Simulation summary

Crystal & Symmetry & Case & experimental value & Method & Remark & Volume [Å³/atom] \\
\hline
Sr$_2$ZnGe$_3$ & Cm & - & - & DFT (PBEsol) & - & 23.0 \\
hafnium zirconate & I$\bar{4}$m2 & under 10 GPa & - & DFT (PBEsol) & - & 13.3 \\
LaO$_2$ & P$\bar{1}$ & - & - & PET-MAD-S 1.6 (machine-learned potential) & - & 15.8 \\
Pt2CuAl & Cmmm & - & - & SCAN & - & 13.4 \\
wurtzite CdSe & P63mc & at 8 GPa & CdSe (P63mc) at ambient pressure: volume = 28.05 Å³/atom (diffraction) & PBEsol+D3 & - & 24.8 \\
LaYSbC2 & I4mm & - & - & MACE-MPA-0 (machine-learned potential) & - & 21.6 \\
ScNi & Pm$\bar{3}$m & - & volume = 15.94 Å³/atom (diffraction) & vdW-DF2 & - & 16.7 \\
GaAlAsSb & P3m1 & - & - & DFT (PBEsol) & - & 25.7 \\
NaCuC$_2$ & P4/mmm & -0.5% [100] uniaxial strain & - & r2SCAN+D4 & - & 16.7 \\
TaNiSi & C2/m & - & - & r2SCAN meta-GGA & - & 13.3 \\
SrCaSb$_4$ & P$\bar{1}$ & - & - & r2SCAN meta-GGA & - & 31.1 \\
In$_2$AlGaSe$_4$ & C2 & - & - & r2SCAN meta-GGA & - & 27.3 \\
zinc telluride & F$\bar{4}$3m & - & volume = 28.08 Å³/atom (diffraction) & DFT (PBEsol) & - & 27.9 \\
YAu$_5$ & F$\bar{4}$3m & - & - & MACE-MPA-0 (machine-learned potential) & - & 19.9 \\
La$_3$ZnN & P4/mmm & - & - & DFT-LDA & - & 23.3 \\
CoMoN2 & P63mc & - & - & PET-OMat-S (machine-learned potential) & - & 10.2 \\
In$_2$AlBP$_4$ & Amm2 & - & - & r2SCAN meta-GGA & - & 20.5 \\
HgTlInSnI$_4$ & Cm & - & - & OFR2 & - & 36.9 \\
NbW4 & I4/m & - & - & SG4 & - & 16.0 \\
RbZnSb & P-6m2 & - & - & HSE06 hybrid DFT & - & 34.4 \\
HfZrH$_4$ & P4/mmm & - & - & r2SCAN meta-GGA & - & 8.9 \\
MnIr3 & P4/mmm & +1.5% biaxial strain in the (110) plane & - & PET-OMat-S (machine-learned potential) & not the ground state & 14.3 \\
LiTaN2 & I-42d & - & - & PET-MAD-S 1.6+D3(BJ) (machine-learned potential) & - & 12.9 \\
BaPtCuGe$_2$ & I$\bar{4}$m2 & - & - & HSE03+SOC & - & 21.4 \\